formula; symmetry; case; theory; remark; result; experiment
(31-2) ordered Sr0.8Ca0.2O surface; C2/m, #12; -; r²SCAN; -; surface energy 0.63 J/m²; -
CuCoMn4S8; F-43m, #216; -; Boltzmann equation in r²SCAN; -; "share of the lattice thermal conductivity that is tunnelling between modes at 300 K by the Boltzmann equation in r2SCAN 4.00 %; mean width of the phonons, as a share of their frequency, at 300 K by the Boltzmann equation in r2SCAN 1.50 %"; -
ordered AlSb0.5P0.5; I-42d, #122; -; Boltzmann equation in r²SCAN+rVV10; -; "share of the lattice thermal conductivity that is tunnelling between modes at 300 K by the Boltzmann equation in r2SCAN 0.46 %; ratio of the best direction's lattice thermal conductivity to the worst's at 300 K by the Boltzmann equation in r2SCAN 1.08; lattice thermal conductivity in its worst direction at 300 K by the Boltzmann equation in r2SCAN 30.23 W/(m K); mean width of the phonons, as a share of their frequency, at 300 K by the Boltzmann equation in r2SCAN 0.41 %; mean lattice thermal conductivity in r2SCAN with dispersion forces at 300 K 31.9 W/(m K)"; -
lanthanum cobalt manganite (La2CoMnO6); C2/m, #12; -; r²SCAN; -; formation energy -2.83 eV per atom; -
Rb2Se3; Cmc21, #36; -; HSE06; -; calculated least direct gap 1.67 eV; -
Sc4SbTe3; P63/mmc, #194; -; r²SCAN+D4; -; bulk modulus 70 GPa; -
Zr2Fe2Ni5; C2/m, #12; -; r²SCAN; -; formation energy -0.29 eV per atom; -
Cu2ZnSiTeSe3; Cm, #8; -; r²SCAN; -; bulk modulus 67 GPa; -
Cd4TeSe3; R3m; temperature: 300, mass of: Cd, mass: 65.4; Boltzmann equation in r²SCAN+rVV10, with Cd's mass set to 65.4; -; "mean lattice thermal conductivity at 300 K by the Boltzmann equation in r2SCAN, with one element's mass changed 4.00 W/(m K); lattice thermal conductivity in its best direction at 300 K by the Boltzmann equation in r2SCAN, with one element's mass changed 4.24 W/(m K); lattice thermal conductivity in its worst direction at 300 K by the Boltzmann equation in r2SCAN, with one element's mass changed 3.52 W/(m K); ratio of the best direction's lattice thermal conductivity to the worst's at 300 K by the Boltzmann equation in r2SCAN, with one element's mass changed 1.20; mean lattice thermal conductivity with one isotope of each element at 300 K by the Boltzmann equation in r2SCAN, with one element's mass changed 4.06 W/(m K); mean width of the phonons, as a share of their frequency, at 300 K by the Boltzmann equation in r2SCAN, with one element's mass changed 2.30 %"; -
Sc5Si6; Cmmm; -; r²SCAN; -; phonon-limited resistivity at 300 K along the best direction in r2SCAN, with any correction for spin-orbit coupling 12.72 μΩ cm; -
Co2Al; P4/mmm, #123; -; r²SCAN; -; magnetic moment 0.83 μB per atom; -
AgSbCl4; P2/c, #13; -; r²SCAN+rVV10; -; magnetic moment 0.00 μB per atom; -
Te4O9; R-3, #148; -; HSE06+D3; -; formation energy -0.97 eV per atom; -
BeGa2Te4; I-4, #82; -; r²SCANh; -; magnetic moment 0.00 μB per atom; -
RbBiO2; C2/c, #15; -; AMSET without the carriers' screening of phonons (r²SCAN's bands fitted to HSE06's, with spin-orbit coupling); -; "mobility of electrons at 600 K by AMSET 5 cm²/(V s); peak power factor with electrons at 600 K by AMSET 2.0 μW/(cm K²); Seebeck coefficient with 10¹⁹ electrons per cm³ at 600 K by AMSET -346 μV/K; peak figure of merit with electrons at 600 K for an assumed lattice 0.11; mobility of electrons at 600 K by AMSET along the second-best axis 6 cm²/(V s); rate at which polar phonons scatter electrons in the pure crystal at 600 K 425.6 per ps"; -
MnAu4; I4/m; (301) surface; r²SCAN; -; surface energy 1.13 J/m²; -
Ga2Si2O7; P21/c, #14; -; HSE06; -; "lattice thermal conductivity along a at 300 K by the Boltzmann equation in HSE06 10.31 W/(m K); lattice thermal conductivity along b at 300 K by the Boltzmann equation in HSE06 10.67 W/(m K); lattice thermal conductivity along c at 300 K by the Boltzmann equation in HSE06 8.85 W/(m K); free path beyond which half of the heat is carried at 300 K by the Boltzmann equation in HSE06 80.3 nm; mean lattice thermal conductivity with one isotope of each element at 300 K by the Boltzmann equation in HSE06 10.13 W/(m K); share of the heat-carrying phonons' scattering that is by four-phonon collisions at 300 K by the Boltzmann equation in HSE06 5.9 %"; -
BaHfN2; P4/nmm; (001) surface; r²SCAN+rVV10; -; surface energy 0.73 J/m²; -
strontium stannate (SrSnO3); R-3, #148; temperature: 300; Boltzmann equation in PET-MAD, on a structure that the potential relaxed and DFT didn't; -; "share of the lattice thermal conductivity that is tunnelling between modes at 300 K by the Boltzmann equation in a learned potential 4.38 %; share of the heat-carrying phonons' scattering that is by four-phonon collisions at 300 K by the Boltzmann equation in a learned potential 6.0 %; free path beyond which half of the heat is carried at 300 K by the Boltzmann equation in a learned potential 48.7 nm; lattice thermal conductivity along a at 300 K by the Boltzmann equation in a learned potential 6.95 W/(m K); lattice thermal conductivity along b at 300 K by the Boltzmann equation in a learned potential 6.95 W/(m K); lattice thermal conductivity along c at 300 K by the Boltzmann equation in a learned potential 5.91 W/(m K)"; SrSnO3 (Pnma): thermal conductivity = 4.5 W/(m K) (polycrystal, 295 K)
Mg2MnSbO6; P1; -; Boltzmann equation in r²SCAN+U; -; "share of the lattice thermal conductivity that is tunnelling between modes at 300 K by the Boltzmann equation in r2SCAN+U 3.00 %; mean width of the phonons, as a share of their frequency, in r2SCAN+U at 300 K 1.2 %"; -
Sr5Sn3; I4/mcm; -; r²SCAN; -; volume 38.1 Å³ per atom; volume = 36.60 Å³/atom (diffraction)
(021) TaTe5 surface; Cmcm, #63; -; r²SCAN+rVV10; perhaps lowered by a distortion; surface energy 0.22 J/m²; -
zinc titanium nitride (ZnTiN2); P3m1, #156; (20-21) facet; r²SCAN; -; surface energy 1.58 J/m²; -
(010) La2GaN3 surface; C2/c, #15; -; r²SCAN; -; surface energy 1.07 J/m²; -